ferroelectric LiTaO3 [R3c] / r²SCAN / lattice parameter along the a axis 5.137 Å / unit cell dimension c 13.82 Å / volumetric mass density 7.443 g/cc / average nearest-neighbor distance 1.940 Å / min. O–1NN distance 1.917 Å / maximum first-shell O–neighbour separation r_max 2.273 Å; vs observed: a = 5.153, c = 13.767 Å (powder XRD), density = 7.45 g/cm³ (trigonal, single crystal, 298 K)
Ta2O5 [Pmmn], -1.5% uniaxial strain along [010] / r²SCAN / lattice parameter along the a axis 3.863 Å / cell length b 12.81 Å / unit cell dimension c 3.890 Å / volumetric mass density 7.626 g/cc / average nearest-neighbor distance 1.892 Å / min. O–1NN distance 1.842 Å; vs observed: unstrained Ta2O5 (orthorhombic): density = 8.27 g/cm³
TlKH2F4 [I422, No. 97] / HSE / lattice parameter along the a axis 5.830 Å / unit cell dimension c 7.163 Å / volumetric mass density 4.386 g/cc / average nearest-neighbor distance 1.571 Å
PrKS2 [R-3m, No. 166] / GGA-PBEsol / lattice parameter along the a axis 4.138 Å / unit cell dimension c 21.68 Å / volumetric mass density 3.782 g/cc / average nearest-neighbor distance 2.910 Å / average nearest-neighbor distance around Pr (CN = 6) 2.814 Å; vs observed: a = 4.185, c = 21.75 Å (α-NaFeO2 type, X-ray diffraction)
Cu3PS4 (copper thiophosphate) [I-42m, No. 121] / r²SCAN / lattice parameter along the a axis 5.188 Å / unit cell dimension c 10.20 Å / volumetric mass density 4.231 g/cc / average nearest-neighbor distance 2.166 Å
Mg3NBi [Pm-3m] / r²SCAN / lattice parameter along the a axis 4.387 Å / volumetric mass density 5.819 g/cc / average nearest-neighbor distance 2.375 Å / average nearest-neighbor distance around Mg (CN = 2) 2.194 Å
3R-molybdenum disulfide [R3m, No. 160], uniaxial [11-20] strain of +3% / rev-vdW-DF2 / lattice parameter along the a axis 3.177 Å / unit cell dimension c 18.32 Å / volumetric mass density 4.891 g/cc / average nearest-neighbor distance 2.401 Å / min. Mo–1NN distance 2.401 Å / maximum first-shell Mo–neighbour separation r_max 2.427 Å; vs observed: unstrained MoS2 (3R, R3m): a = 3.16, c = 18.33 Å, density = 5.0098 g/cm³ (single crystal)
Ga3Co2Mn [P4/mmm, No. 123] / GGA-PBEsol / lattice parameter along the a axis 2.770 Å / unit cell dimension c 9.287 Å / volumetric mass density 8.900 g/cc / average nearest-neighbor distance 2.477 Å / average nearest-neighbor distance around Ga (CN = 8) 2.497 Å
Sn3VSe8 [P2/m, No. 10] / r2SCAN+D3(BJ) / lattice parameter along the a axis 6.588 Å / cell length b 3.746 Å / unit cell dimension c 12.06 Å / volumetric mass density 5.795 g/cc / average nearest-neighbor distance 2.635 Å / conventional unit cell angle β 90.25 °
Fe2MoSi [I4/mmm, No. 139] / GGA-PBEsol / lattice parameter along the a axis 4.046 Å / unit cell dimension c 5.717 Å / volumetric mass density 8.365 g/cc / average nearest-neighbor distance 2.477 Å / average nearest-neighbor distance around Mo (CN = 8) 2.477 Å
HfSn4S10 [C2/m] / r2SCAN+rVV10 / lattice parameter along the a axis 22.37 Å / cell length b 3.653 Å / unit cell dimension c 8.755 Å / volumetric mass density 4.679 g/cc / average nearest-neighbor distance 2.561 Å / conventional unit cell angle β 104.9 °
In2Sc2S [R-3m, No. 166] / GGA-PBEsol / lattice parameter along the a axis 3.477 Å / unit cell dimension c 31.27 Å / volumetric mass density 5.351 g/cc / average nearest-neighbor distance 2.619 Å
ceria (CeO2) / r²SCAN / lattice parameter along the a axis 5.437 Å / volumetric mass density 7.112 g/cc / average nearest-neighbor distance 2.354 Å / min. Ce–1NN distance 2.354 Å / maximum first-shell Ce–neighbour separation r_max 2.354 Å; vs observed: a = 5.41 Å (295 K, diffraction), density = 7.13 g/cm³ (fluorite)
Pt3CoO6 [Cmmm, No. 65], external pressure of 4 GPa / HSE (remark: not the ground state) / lattice parameter along the a axis 7.017 Å / cell length b 9.849 Å / unit cell dimension c 3.138 Å / volumetric mass density 11.33 g/cc / average nearest-neighbor distance 1.994 Å / min. O–1NN distance 1.956 Å
Ti2PS2 [C2/m, No. 12] / r2SCAN+D3(BJ) / lattice parameter along the a axis 5.947 Å / cell length b 3.439 Å / unit cell dimension c 8.783 Å / volumetric mass density 3.622 g/cc / average nearest-neighbor distance 2.425 Å / average nearest-neighbor distance around P (CN = 6) 2.473 Å
B20 cobalt monosilicide / r²SCAN / lattice parameter along the a axis 4.383 Å / volumetric mass density 6.863 g/cc / average nearest-neighbor distance 2.293 Å / min. NN distance for Co 2.293 Å; vs observed: a = 4.447 Å (FeSi type (B20), X-ray diffraction), density = 6.57 g/cm³
Al3In2N5 [R-3m, No. 166] / r²SCAN / lattice parameter along the a axis 3.031 Å / unit cell dimension c 37.67 Å / volumetric mass density 6.327 g/cc / average nearest-neighbor distance 2.114 Å / min. In–1NN distance 2.276 Å / maximum first-shell In–neighbour separation r_max 2.277 Å
Nb2CN [P6_3/mmc, No. 194] / r²SCAN / lattice parameter along the a axis 3.122 Å / unit cell dimension c 10.62 Å / volumetric mass density 7.843 g/cc / average nearest-neighbor distance 2.219 Å
InGa3AlAs2Sb3 [Cm] / HSE / lattice parameter along the a axis 14.11 Å / cell length b 4.265 Å / unit cell dimension c 10.48 Å / volumetric mass density 5.233 g/cc / average nearest-neighbor distance 2.566 Å / conventional unit cell angle β 119.3 °
Ga2InScN4 [P3m1, No. 156] / r²SCAN / lattice parameter along the a axis 3.350 Å / unit cell dimension c 10.84 Å / volumetric mass density 5.597 g/cc / average nearest-neighbor distance 2.001 Å
AsP [P-3m1] / r2SCAN+D3(BJ) / lattice parameter along the a axis 3.435 Å / unit cell dimension c 8.983 Å / volumetric mass density 3.830 g/cc / average nearest-neighbor distance 2.368 Å / min. P–1NN distance 2.368 Å / maximum first-shell P–neighbour separation r_max 2.368 Å
Al2Ga2PAs3 [Fmm2, No. 42] / r²SCAN / lattice parameter along the a axis 7.951 Å / cell length b 7.952 Å / unit cell dimension c 11.23 Å / volumetric mass density 4.202 g/cc / average nearest-neighbor distance 2.407 Å / average nearest-neighbor distance around As (CN = 4) 2.451 Å
AlInBP3 [Cm, No. 8], uniaxial [010] strain of -1.2% / GGA-PBEsol / lattice parameter along the a axis 12.41 Å / cell length b 3.612 Å / unit cell dimension c 5.430 Å / volumetric mass density 3.721 g/cc / average nearest-neighbor distance 2.139 Å / min. Al–1NN distance 2.332 Å
FeIr3 [P2/m] / r²SCAN / lattice parameter along the a axis 4.636 Å / cell length b 2.712 Å / unit cell dimension c 4.648 Å / volumetric mass density 18.97 g/cc / average nearest-neighbor distance 2.686 Å / conventional unit cell angle β 108.7 °; vs observed: FeIr3 (chengdeite, Pm-3m): density = 19.3 g/cm³ (X-ray density)